Simulation summary

## CuBSeS in I212121
r2SCAN + SOC results
undoped conductivity over relaxation time (900 K): 0.00014 ×10¹⁸ per Ω m s

## NASICON-type KSn2(PO4)3, p-type carriers
HSE06 + SOC results
remark: The holes are so heavy that they may hop rather than move in bands, which the calculation assumes
Seebeck coefficient at 600 K (doping 1e+18 per cm³): 828 μV/K
Seebeck coefficient at 600 K (doping 1e+19 per cm³): 630 μV/K
Seebeck coefficient at 600 K (doping 1e+20 per cm³): 432 μV/K
Seebeck coefficient at 600 K (doping 1e+21 per cm³): 233 μV/K

## aluminum phosphate in P2_1, No. 4
DFT-r2SCAN results
remark: signs depend on the cell's orientation
piezoelectric strain coefficient (d34): 4.4 pC/N
piezoelectric strain coefficient (d36): 5.8 pC/N

## barium tantalum oxynitride in P4/mmm, No. 123
HSE06 + SOC results
undoped Seebeck coefficient (900 K): -173 μV/K

## Ba3VO5 in I4/mcm, No. 140
PBEsol+U results
remark: has imaginary modes
electronic permittivity: 4.48
refractive index: 2.12
birefringence: 0.004
reflectance below the gap: 0.128
electronic polarisability: 19.5 Å³ per formula unit
highest polar longitudinal frequency: 806 cm-1

## β-NaFeO2-type lithium thiogallate, at 300 K
DFT-r2SCAN results
frequency below which heat is carried in 100 nm grains (50%): 70 cm-1
frequency below which heat is carried in 100 nm grains (90%): 137 cm-1

## ZnIn2SnP4 in I-42m, No. 121
DFT-r2SCAN results
static dielectric constant: 12.8

## CaH2P4O12 in P2_1/c, No. 14
DFT-r2SCAN results
strongest infrared line: 2794 cm-1
strongest infrared line's intensity: 6016 km/mol
total infrared intensity: 19916 km/mol
highest polar longitudinal frequency: 2891 cm-1

## Sr3Co2O6 in C2/c, No. 15
r2SCAN+U results
remark: has imaginary modes
most imaginary phonon frequency: -81 cm-1
highest phonon frequency: 625 cm-1

## ruthenium diboride in Pmmn, No. 59
DFT-r2SCAN results
plasma energy: 3.6 eV
root mean square Fermi speed: 0.50 ×10⁶ m/s
states of both spins at Fermi level: 0.18 per eV per atom
electron phonon coupling lambda: 0.39
transport electron phonon coupling: 0.41
phonon energy below which half of the transport coupling lies: 24 meV
measured: electron–phonon coupling constant = 0.45 (polycrystal, by McMillan's formula, McMillan formula)

## 1T-Ta2CS2 in P-3m1
PBEsol + SOC results
plasma energy (a): 4.7 eV
plasma energy (c): 0.94 eV

## ZnCoCr4O8 in F-43m, No. 216
r2SCAN+U and HSE06 results
largest longitudinal e: 0.03 C/m²
largest longitudinal d: 0.1 pC/N
largest shear d: 0.2 pC/N
size of hydrostatic d: 0.0 pC/N
largest longitudinal g: 1.7 mV m/N
largest thickness coupling k2: 0.0 %

## Sr3Sc2O6 in I4/mmm, No. 139
DFT-HSE06 results
electronic permittivity: 3.52
refractive index: 1.88
birefringence: 0.004
reflectance below the gap: 0.093
electronic polarisability: 18.0 Å³ per formula unit

## CaPS4 in P-1
r2SCAN+rVV10 results
energy above hull: 85 meV/atom
cohesive energy: 3.98 eV/atom
density: 2.21 g/cm³

## BaP10 in Cmc2_1, No. 36, at 600 K
DFT-r2SCAN results
frequency below which heat is carried in 100 nm grains (50%): 108 cm-1
frequency below which heat is carried in 100 nm grains (90%): 208 cm-1

## GeAsS in Pnna
r2SCAN+rVV10 and r2SCAN results
mean longitudinal polar phonon: 24 meV

## Mg2CdS3 in Fdd2, No. 43
DFT-r2SCAN results
remark: signs depend on the cell's orientation
electrons' part of the Pockels coefficient (r13): -1.03 pm/V
electrons' part of the Pockels coefficient (r23): 1.05 pm/V
electrons' part of the Pockels coefficient (r42): 1.05 pm/V
electrons' part of the Pockels coefficient (r51): -1.04 pm/V
electrons' part of the Pockels coefficient (r33): -0.02 pm/V

## K4ZnP2 in R-3m, electrons
HSE06 + SOC results
Seebeck coefficient at 900 K (doping 1e+18 per cm³): -479 μV/K
Seebeck coefficient at 900 K (doping 1e+19 per cm³): -284 μV/K
Seebeck coefficient at 900 K (doping 1e+20 per cm³): -117 μV/K

## SmMg2H7 in P41212
DFT-r2SCAN results
rms displacement along one axis at 0 K (Sm): 0.036 Å
rms displacement along one axis at 0 K (Mg): 0.057 Å
rms displacement along one axis at 0 K (H): 0.138 Å

## YbAg2Si2 in I4/mmm, No. 139
DFT-r2SCAN results
states at Fermi level with spin-orbit coupling: 0.91 per eV per atom

## Ca2ZnWO6 in C2/m
DFT-r2SCAN results
electronic permittivity: 4.49
ionic permittivity: 42.1
refractive index: 2.12
birefringence: 0.014
reflectance below the gap: 0.129
electronic polarisability: 15.1 Å³ per formula unit

## RbC4N5 in P2_1/c, No. 14
DFT-r2SCAN results
mean on site force constant (Rb): 30 N/m
mean on site force constant (C): 826 N/m
mean on site force constant (N): 590 N/m

## Er(OH)2Cl in P2_1/m, No. 11, conduction electrons
r2SCAN + SOC results
highest power factor over relaxation time (300 K): 4.3 ×10¹⁰ W/(m K² s)
highest power factor over relaxation time (600 K): 12 ×10¹⁰ W/(m K² s)
highest power factor over relaxation time (900 K): 22 ×10¹⁰ W/(m K² s)

## Y8C3OSe4 in R-3m, No. 166
DFT-r2SCAN results
plasma energy: 3.4 eV
root mean square Fermi speed: 0.58 ×10⁶ m/s
coupling weighted logarithmic mean phonon energy: 25 meV
coupling weighted root mean square phonon energy: 31 meV
lambda times mean square phonon energy: 310 meV²
phonon energy below which half of lambda lies: 23 meV